{"formula": "Mo3 Nb2 W3", "sg": "No. 166", "case": "superlattice with 2/2 periodicity", "xc": "PET-OMat-S (machine-learned potential)", "mean atomic volume [Å³/atom]": 16.5}
{"formula": "S1 Se1 V1", "case": "atomically thin sheet, bilayer, parallel stacking, Se over S", "xc": "PBE+D3(BJ)", "remark": "doubtful", "adhesion energy between the two layers [J/m²]": 0.441}
{"formula": "hexagonal close-packed palladium", "xc": "GGA-PBEsol", "mean atomic volume [Å³/atom]": 14.7, "expt.": "Pd (Fm-3m): volume 14.71 Å³/atom (diffraction)"}
{"formula": "CuAu-ordered AlGaAs2", "sg": "P-4m2", "xc": "GGA-PBEsol", "remark": "doubtful", "electron band mass [m_e]": 0.08}
{"formula": "YMnCo", "sg": "Imma", "xc": "MACE-MPA-0 (machine-learned potential)", "mean atomic volume [Å³/atom]": 16.3}
{"formula": "Al1 As4 Ga3", "sg": "No. 38", "xc": "HSE06@PBE", "calculated energy band gap [eV]": 1.48, "expt.": "Ga0.75Al0.25As (alloy, F-43m): band gap 1.81 eV (film, 300 K, direct, reflectivity)"}
{"formula": "CoCuAs2P2", "sg": "P-1", "case": "2 + 2 superlattice", "xc": "GGA-PBEsol", "remark": "doubtful: it includes the strain energy of another functional's geometry", "formation energy from the elements [eV/atom]": -0.18}
{"formula": "Pt1 Se2 Te2 Ti1", "sg": "No. 156", "case": "superlattice with 2/2 periodicity", "xc": "GGA-PBEsol", "remark": "doubtful", "electronic density of states near the Fermi level (within about 0.4 eV) [states/eV per atom]": 0.408}